| Crystal | Symmetry | Functional | Bulk modulus [GPa] | experiment |
|---|---|---|---|---|
| Zr₂InC MAX phase | - | RPBE | 112 | bulk modulus 127 GPa (211 MAX phase, hexagonal, powder, high-pressure XRD in DAC) |
| β-lithium gallate | - | r2SCAN+D3 | 99 | - |
| chalcopyrite cadmium germanium arsenide | - | PET-OMAD, Reuss's bound at 300 K, on a structure that the potential relaxed and DFT didn't | 57 | bulk modulus 69.7 GPa |
| zinc-blende copper(I) iodide | - | r2SCAN | 44 | bulk modulus 35.5 GPa |
| B2 CoAl | Pm-3m | PBE | 181 | bulk modulus 162 GPa (CsCl type) |
| Zr₃Al | Pm3̄m, no. 221 | vdW-DF2 | 93 | - |
| rock-salt vanadium nitride | Fm3̄m, no. 225 | revPBE+D3 | 345 | VN (B1, Fm-3m): bulk modulus 268 GPa (film on MgO substrate, may not reflect bulk value) |
| strontiofluorite (strontium fluoride) | - | LDA | 85 | bulk modulus 74.5 GPa (fluorite, low-temperature limit) |
| rock-salt CrN | Fm-3m | HSE06 | 277 | bulk modulus 257 GPa (powder, 300 K, synchrotron X-ray diffraction in a large-volume press) |
| 1T-vanadium diselenide | - | vdW-DF2, Reuss's bound, as under hydrostatic pressure | 26 | bulk modulus 46.5 GPa (1T trigonal, 300 K, high-pressure powder x-ray diffraction) |
| Mg2Si | Fm-3m | PBEsol | 56 | bulk modulus 55 GPa (Voigt average from measured stiffnesses) |
| scheelite-type barium tungstate | - | PET-OMAD, Reuss's bound at 300 K, on a structure that the potential relaxed and DFT didn't | 55 | bulk modulus 52 GPa (scheelite, 300 K, powder x-ray diffraction under pressure) |
| otavite (cadmium carbonate) | R3̄c, no. 167 | AM05 | 96 | bulk modulus 97 GPa (calcite structure, powder, 300 K, high-pressure energy-dispersive XRD) |
| 1T-titanium diselenide | P3̄m1, no. 164 | rev-vdW-DF2 | 39 | - |
| MnP-type nickel monosilicide | - | B3LYP | 157 | bulk modulus 165 GPa (powder, 300 K, synchrotron X-ray diffraction in a diamond anvil cell) |
| CeB6 | Pm-3m | PBE | 169 | bulk modulus 166 GPa (simple cubic hexaboride, 300 K, x-ray diffraction under pressure) |